With DFT-PBEsol, we obtain for SrGaAlS4 (P4/nbm) a volume of 22.9 Å³ per atom.

Calculations on NbRbCs$_{2}$OF$_{5}$ (No. 107) with SevenNet-0 (machine-learned potential) (remark: without LO-TO splitting) yield a top optical phonon of 857 cm⁻¹.

With DFT-r2SCAN, we obtain for PbBeNa$_{2}$P$_{2}$ (No. 156) a volume of 21.8 Å³ per atom.

With DFT-PBEsol, we obtain for TiO$_{2}$ (No. 227) an elastic Debye temperature of 357.5 K. As measured, TiO2 (rutile, P42/mnm) has a Debye temperature of 758 K.

Calculations on Ca$_{2}$SiSe$_{4}$ (No. 11) with DFT-PBEsol yield a calculated smallest direct gap of 1.930 eV.

Calculations on Zn$_{3}$LiKO$_{4}$ (No. 8) (+1.5% (001) biaxial strain, out-of-plane dimension fixed) with DFT-r2SCAN yield a mean electron mass of 0.31 electron masses.

With r2SCAN+D3(BJ)-ATM, we obtain for C6H2Br2N2O (P212121) (at 4 GPa) a hole mass (harmonic mean over directions) of 5.141 m_e.

With DFT-r2SCAN, we obtain for TiIrCoPt (F-43m) a net moment of 0.45 μB per atom.

Calculations on IrLaBa$_{2}$O$_{6}$ (No. 12) with vdW-DF-cx yield a net moment of 0.19 μB per atom.

With DFT (LDA), we obtain for AsS (C2/c) (at 3 GPa) a calculated band gap of 0.64 eV. Measurements on AsS (P21/c) at ambient pressure find a band gap of 2.4 eV (single crystal, photoconductivity threshold).

Calculations on InMgF$_{5}$ (No. 71) with DFT-r2SCAN yield a volume of 13.6 Å³ per atom.

With r2SCAN+rVV10, we obtain for NbFeSr$_{2}$O$_{6}$ (No. 87) (remark: not the ground state; doubtful: it includes the strain energy of another functional's geometry) an energy of formation of -2.89 eV per atom.